formula	symmetry	system	expt.	theory	remark	result
KLiSe	P4/nmm, #129	pressurized to 3 GPa	KLiSe (P4/nmm) at ambient pressure: volume = 24.62 Å³/atom (diffraction)	SCAN	-	V/N 22 Å³ per atom
NbCoSi	F-43m, #216	-	-	DFT (PBEsol)	-	electron effective mass 0.21 m₀
HgPbSe<sub>2</sub>	P-4m2, #115	biaxial ε<sub>∥</sub> = +3%, (110) plane	-	M11	-	calculated minimum vertical band gap 5.058 eV
MnSe<sub>2</sub>	P6<sub>3</sub>/mmc, #194	-	-	DFT (PBEsol)	not the ground state; doubtful	density of electronic states g(E) within roughly 0.2 eV on either side of the Fermi level 0.601 states/eV per atom
Ca<sub>3</sub>AuAl<sub>3</sub>Ge<sub>2</sub>	P-62m, #189	-	-	DFT (PBEsol)	-	heat of formation -0.7 eV/atom
Ti<sub>2</sub>PdRhZn<sub>2</sub>In<sub>2</sub>	P-4m2, #115	-	-	DFT (PBEsol)	-	V/N 16 Å³ per atom
Hf2WPd	P4/mmm	+4.5% uniaxial strain along [110]	-	HSE06 hybrid DFT	-	density of electronic states g(E) within roughly 0.2 eV on either side of the Fermi level 0.572 states/eV per atom; average v<sub>F</sub> 4.936 10⁵ m/s; E(ε) − E(0) 21.32 meV per atom; σ<sub>uniaxial</sub> (tensile > 0) 8.192 GPa
La<sub>2</sub>Ag<sub>3</sub>Si	Pmm2, #25	-	-	HSE06 hybrid DFT	-	density of electronic states g(E) within roughly 0.2 eV on either side of the Fermi level 0.508 states/eV per atom
NaLiRaSnSe<sub>4</sub>	I-4, #82	+2.4% [001] uniaxial strain	-	HSE06 hybrid DFT	-	calculated band gap E<sub>g</sub> 2.9 eV
L10 FePt	P4/mmm	at 12 GPa	FePt (P4/mmm): ordered moment = 2.8 μB (for Fe, by neutron diffraction, on a bulk sample)	DFT-LDA	-	density of electronic states g(E) within roughly 0.2 eV on either side of the Fermi level 0.867 states/eV per atom; average v<sub>F</sub> 4.136 10⁵ m/s; near-E<sub>F</sub> spin polarization 2.26 %; max. atomic spin moment m<sub>s</sub> 2.598 Bohr magnetons
LaZr<sub>2</sub>Ir<sub>2</sub>	I4/mmm, #139	pressurized to 2 GPa	-	DFT-LDA	-	density of electronic states g(E) within roughly 0.2 eV on either side of the Fermi level 0.741 states/eV per atom
Au<sub>2</sub>Ag<sub>3</sub>	R-3m, #166	-	-	r2SCAN meta-GGA	-	lowest ω<sub>opt</sub>(Γ) (< 0 if imaginary) 30.73 cm⁻¹
wurtzite CdSe	P6<sub>3</sub>mc, #186	-	band gap = 1.74 eV (α, 298 K)	PBEsol+SOC	-	calculated band gap E<sub>g</sub> 0.4 eV
BaCaZnBi<sub>2</sub>	Cmc2<sub>1</sub>, #36	biaxial ε<sub>∥</sub> = +1.5%, (001) plane	-	DFT (PBEsol)	-	lowest ω<sub>opt</sub>(Γ) (< 0 if imaginary) 39.30 cm⁻¹
V<sub>2</sub>Fe	P-3m1, #164	in the unit cell of V<sub>2</sub>Ru	-	MS2	-	density of electronic states g(E) within roughly 0.2 eV on either side of the Fermi level 0.434 states/eV per atom
ZnGa2O4	Imma	-	-	r2SCAN meta-GGA	-	V/N 10 Å³ per atom
Sr<sub>2</sub>Zn	I4/mmm, #139	-	-	DFT (PBEsol)	-	modulus of rigidity (Hill average) 15.04 GPa; polycrystalline Young's modulus (Hill) 36.20 GPa; elastic stiffness coefficient c<sub>11</sub> 45.33 GPa; elastic stiffness coefficient c<sub>12</sub> 8.17 GPa; elastic stiffness coefficient c<sub>13</sub> 10.41 GPa; elastic stiffness coefficient c<sub>33</sub> 35.23 GPa
Sr<sub>2</sub>SbSnP	P2<sub>1</sub>/m, #11	-	-	evGW@r²SCAN	-	calculated minimum vertical band gap 1.454 eV
BaCoCu<sub>2</sub>O<sub>4</sub>	P4/mmm, #123	-	-	mTASK	-	density of electronic states g(E) within roughly 0.2 eV on either side of the Fermi level 0.278 states/eV per atom; near-E<sub>F</sub> spin polarization 50.68 %; max. atomic spin moment m<sub>s</sub> 2.193 Bohr magnetons
Fe<sub>4</sub>HfSi<sub>3</sub>	P4/mmm, #123	-	-	HISS	doubtful	calculated band gap E<sub>g</sub> 1.0 eV
TaMoS<sub>3</sub>Te	P3m1, #156	-	-	optB86b-vdW	doubtful	V/N 20 Å³ per atom
AlPdGa	P-6m2	-	-	PET-OMat-S (machine-learned potential)	doubtful: the cell is unstable against strain in DFT	elastic stiffness coefficient c<sub>11</sub> 105.0 GPa; elastic stiffness coefficient c<sub>12</sub> 147.4 GPa; elastic stiffness coefficient c<sub>13</sub> 65.73 GPa; elastic stiffness coefficient c<sub>33</sub> 140.1 GPa; elastic stiffness coefficient c<sub>44</sub> -14.92 GPa
LaPdNiP2	I-4m2	-	-	DFT (PBEsol)	-	elastic stiffness coefficient c<sub>33</sub> 214.5 GPa; elastic stiffness coefficient c<sub>44</sub> 86.16 GPa; Drude plasma energy ħω_p averaged over directions 4.022 eV; intraband plasma energy for polarisation parallel to the basal plane 3.770 eV; unscreened plasma frequency along c 4.483 eV; ρ<sub>0λ</sub> averaged over transport directions 16.15 10⁻¹⁶ Ω m²
RuIr	Pmma, #51	-	-	HSE06 hybrid DFT	-	V/N 14 Å³ per atom